Computed values

1. In4PAs2Sb (P3m1): PET-MAD-S 1.6 (machine-learned potential) B0 55 GPa
2. Co3 Si8 V1 (Cmmm): GGA-PBE density of states within about 0.4 eV of the Fermi energy 0.523 states/eV per atom
3. H4NF Ih, (0001) plane strained biaxially by +0.5%: LDA (remark: without LO-TO splitting) top zone-centre optical mode 3052 1/cm; vs experimental value: unstrained H4NF (P63mc): highest zone-centre phonon 2876 cm⁻¹ (powder, Raman spectroscopy)
4. ZrLi (Pm-3m): AM05 density of states within about 0.2 eV of the Fermi energy 1.016 states/eV per atom, mean Fermi speed 3.289 10⁵ m/s
5. Cs1 Hf2 In1 O6 (P4/mmm), at 3 GPa: HSE06@PBE calculated direct band gap 1.749 eV
6. Nb1 Ni5 O8 (C2/m): PBE+U V/N 11.1 Å³ per atom
7. Al3 Co1 Cu1 (P3m1), (11-20) plane strained biaxially by +2%: GGA-PBEsol unit cell dimension a 4.089 Å, c-axis length 4.993 Å, ρ_calc 4.750 g/cc, nearest-neighbor distance averaged over all atoms 2.437 Å, shortest Al–neighbor distance in the first coordination shell 2.373 Å, longest Al bond length in the first coordination shell 3.148 Å
8. tantalum trialuminide (Cmmm): r²SCAN ρ_calc 6.731 g/cc, nearest-neighbor distance averaged over all atoms 2.726 Å, unit cell dimension a 5.452 Å, unit cell dimension b 8.308 Å, c-axis length 2.853 Å, mean bond length between the Ta site and its 12 nearest neighbours 2.840 Å; vs experimental value: TaAl3 (I4/mmm): density 6.889 g/cm³ (X-ray)
9. trigonal cesium antimony chloride (P321), (11-20) plane strained biaxially by -1.5%: SevenNet-0+D3(BJ) (machine-learned potential) V/N 33.0 Å³ per atom; vs experimental value: unstrained Cs3Sb2Cl9 (P321): volume 33.68 Å³/atom (diffraction)
10. bismuth scandate (I4/mcm): HSE calculated energy gap 1.77 eV
11. N6 Nb2 Ti3 V1 (Amm2), (001) plane strained biaxially by +3%: GGA-PBE density of states within about 0.4 eV of the Fermi energy 0.496 states/eV per atom, strain-induced change in total energy 32.13 meV per atom, average in-plane stress (tensile positive) 16.75 GPa
12. Ba2 Br3 Hf2 P3 (P-6m2): GGA-PBEsol density of states within about 0.2 eV of the Fermi energy 0.248 states/eV per atom
13. CsCl-type ScAg: SCAN elastic modulus C44 52.53 GPa, Poisson's ratio (Voigt–Reuss–Hill average) 0.318, aggregate compressional wave velocity VP 4.661 km/s, isotropic aggregate VS 2.408 km/s, Debye temperature derived from elastic moduli 298.0 K
14. Li4 Mn5 O16 Ti3 (Cm): r²SCAN net magnetization 0.68 Bohr magnetons per atom
15. Hf2 O8 V1 Zr1 (Pmm2): PET-OMat-S (machine-learned potential) (remark: without LO-TO splitting) top zone-centre optical mode 676 1/cm
16. TiTaCoAl5 (P4/mmm): r²SCAN V/N 14.9 Å³ per atom
17. LaF3 (Pnma), +1% uniaxial strain along [100]: GGA-PBE (remark: without LO-TO splitting) top zone-centre optical mode 430 1/cm
18. ordered Sc0.75Al0.25N (C2/m): HSE calculated direct band gap 1.358 eV
19. B4 W1 Zr1 (P-6m2): r²SCAN density of states within about 0.4 eV of the Fermi energy 0.179 states/eV per atom
20. ordered Na0.5Li0.5Se (P-6m2): r²SCAN CBM effective mass 0.31 m_e
21. ordered Al0.2Sc0.8N (R-3m), (0001) plane strained biaxially by +1%: r²SCAN V/N 10.9 Å³ per atom
22. Ni4 Pt3 (Cm), spin-restricted: LDA (VWN) (remark: doubtful) density of states within about 0.4 eV of the Fermi energy 1.887 states/eV per atom
23. Al2 Cd3 O8 Si1 (Cm): SevenNet-0 (machine-learned potential) (remark: without LO-TO splitting) top zone-centre optical mode 764 1/cm
24. CoAg (P-6m2), -3% uniaxial strain along [11-20]: PW91 density of states within about 0.2 eV of the Fermi energy 0.979 states/eV per atom, mean Fermi speed 3.428 10⁵ m/s, spin polarisation near the Fermi level -69.76 %, largest on-site spin moment 1.827 μB
25. perovskite RbMnF3 (Pm-3m), +2% biaxial strain in the (001) plane, other dimensions held: GGA-PBEsol nearest-neighbor distance averaged over all atoms 2.300 Å, shortest Rb–neighbor distance in the first coordination shell 3.004 Å, longest Rb bond length in the first coordination shell 3.033 Å
26. S1 Se1 Sn1, 2D form, +2.4% equibiaxial in-plane strain: GGA-PBEsol nearest-neighbor distance averaged over all atoms 2.651 Å, thickness t measured between outermost atomic centres 2.999 Å, shortest Sn–neighbor distance in the first coordination shell 2.622 Å, longest Sn bond length in the first coordination shell 2.709 Å
27. zincblende copper(I) chloride: r²SCAN ρ_calc 4.276 g/cc, nearest-neighbor distance averaged over all atoms 2.320 Å, unit cell dimension a 5.357 Å, mean bond length between the Cl site and its 4 nearest neighbours 2.320 Å; vs experimental value: density 4.139 g/cm³ (sphalerite, 298 K, X-ray density), a = 5.41 Å (zincblende (B3), 298 K)
28. GePb3 (P-4m2): LDA (remark: doubtful) mean Fermi speed 5.456 10⁵ m/s
29. Ca1 Cd1 F4 (P4/mmm), (100) plane strained biaxially by +0.8%: LDA CBM effective mass 0.49 m_e
30. Ge1 Si5 (Cm): PBE0@PBE calculated direct band gap 1.642 eV
31. tellurium (P3_121), at 4 GPa: r²SCAN V/N 31.1 Å³ per atom; vs experimental value: Te (P3121) at ambient pressure: volume 33.94 Å³/atom (diffraction)
32. CaSc2Sn2 (P4mm): GGA-PBE E_f -0.27 eV per atom